First-principles data

[LDA (VWN)] Ba3CaS4 [P4/mmm, #123]: conduction-band effective mass = 0.45 m_0
[PBEsol] Hf4ZrTiSn2 [I4/mmm]: elastic stiffness c33 = 147.4 GPa, elastic stiffness c44 = 85.94 GPa, highest zone-center phonon frequency of the computed cell = 194.2 cm-1, mixing energy relative to Zr5TiSn2 and Hf5TiSn2 in the I4/mmm structure = 4.298 meV/atom, polycrystalline Poisson's ratio ν (Hill average) = 0.326, speed of sound (longitudinal, polycrystalline) = 4.031 km s⁻¹
[SCAN] Ag2GeS2Te [Cmc21], +3% shear strain between [010] and [001]: calculated Eg = 0.67 eV
[r²SCAN+SOC] Mo2CSi [Pmn21]: average volume per atom = 12.9 Å³ per atom
[PBEsol] AuBaGe2In [I-4m2, #119], at the lattice parameters of BaAuAgGe2: (ρλ)_c = 32.65 10⁻¹⁶ Ω m²
[r²SCANh] AgScSe2 [I-42d, #122]: calculated lowest direct band-gap energy E_dir = 2.871 eV
[r2SCAN] Cu3O2Tl [P2, #3]: formation energy = -0.50 eV atom⁻¹
[PBEsol] Y2Pt3Si [R-3m], on the lattice of Y2Rh3Si: average DOS within approximately ±0.2 eV of the Fermi level = 0.435 states/eV per atom, direction-averaged Drude plasma frequency = 4.721 eV, intraband plasma frequency ωp (E ∥ ab) = 3.721 eV, c-axis unscreened plasma energy = 6.259 eV, ⟨ρλ⟩ (orientational average) = 13.76 10⁻¹⁶ Ω m², in-plane ρ0 × λ (⊥ c) = 19.64 10⁻¹⁶ Ω m²
[PBEsol] CaIr2Si2Sr [P4mm, #99] (remark: without LO-TO splitting): highest Γ-point phonon frequency = 372 cm-1
[MACE-MPA-0 (machine-learned potential)] BaSrCa2P2O [I4mm], +1% uniaxial strain along [001]: average volume per atom = 25.1 Å³ per atom
[HSE06] Ag8Al [I4/mmm, #139], -3% (110) biaxial strain: calculated Eg = 0.00 eV
[PET-MAD-S 1.6 (machine-learned potential)] Ag5MgSr [I-4m2, #119]: GH = 24.67 GPa, VRH-averaged elastic modulus E = 65.08 GPa, elastic stiffness c11 = 94.34 GPa, elastic stiffness c12 = 53.73 GPa, elastic stiffness c13 = 32.42 GPa, elastic stiffness c33 = 112.8 GPa
[TPSS] N3TaW2 [R32, #155]: formation energy = -0.45 eV atom⁻¹
[PBEsol] GaHf4Pb [I422, #97]: bulk modulus = 122 GPa
[HSE06] Cu2NiZn [Fm-3m, #225] (remark: without LO-TO splitting): highest Γ-point phonon frequency = 236 cm-1
[PBEsol] CGdSn [P4/nmm, #129] (remark: doubtful): spin polarization near the Fermi level = 9.16 %
[r²SCAN+D3(BJ)] S5TeZr3 [P3m1, #156], +3% uniaxial deformation along [11-20], cell otherwise fixed: average DOS within approximately ±0.2 eV of the Fermi level = 0.188 states/eV per atom, strain energy = 8.210 meV/atom, uniaxial stress (+ tensile, − compressive) = 3.539 GPa
[PBEsol] Ca3Sc4O9 [R3]: softest optical mode frequency at q = 0 (negative if unstable) = 126.5 cm-1, ε∞ (isotropic average) = 4.324, zero-frequency electronic refractive index (directional average) = 2.079, refractive index difference ne − no = 0.037
[HSE06] 2H-AsGa, -1.5% (11-20) biaxial strain: average volume per atom = 22.4 Å³ per atom; vs expt.: unstrained AsGa (F-43m): volume 22.59 Å³/atom (diffraction)
[r²SCAN+rVV10] C2NbTi [Pmm2, #25], at the lattice parameters of WNbC2: average DOS within approximately ±0.2 eV of the Fermi level = 0.738 states/eV per atom, Fermi velocity averaged over the Fermi surface = 2.862 10⁵ m/s
[r²SCAN+D3(BJ)] Cs2Na2OI2 [I4/mmm]: conduction-band effective mass = 0.55 m_0
[HSE03+SOC] AuCu3Y2 [P4mm, #99]: calculated Eg = 0.00 eV
[HSE06] GeMgO6Sc2 [P-3m1, #164], +1.6% (0001) biaxial strain: calculated Eg = 0.62 eV
[r²SCAN+D3(BJ)-ATM] Cl6CsI [R-3m, #166]: formation energy = -0.89 eV atom⁻¹